Calculated properties

## monoclinic AuCuRb$_{2}$Se$_{2}$ (space group C2/m), uniaxial strain ε = -1% along [100]
r²SCAN results
V/N: 34 Å³/atom

## monoclinic AlCaCdGaZn (space group C2)
r²SCAN results
V/N: 21 Å³/atom

## ScAgSn (space group P63mc)
MACE-MPA-0 (machine-learned potential) results
V/N: 22 Å³/atom
lab value: ScAgSn (P-62m): volume = 20.94 Å³/atom (293 K, diffraction)

## hexagonal CoGeMn (space group P6$_{3}$/mmc)
HSEsol results
V/N: 13 Å³/atom

## tetragonal AlB$_{2}$N$_{3}$ (space group I-4m2), under 4.5 GPa
LAK results
V/N: 7 Å³/atom

## rhombohedral F$_{2}$MgSr (space group R-3m)
LDA results
V/N: 18 Å³/atom

## tetragonal Au$_{2}$GaLaTi (space group I-4m2)
HISS results
V/N: 21 Å³/atom

## BaCaIn₂O₂Sr₄ (space group #139)
MACE-MPA-0 (machine-learned potential) results
V/N: 29 Å³/atom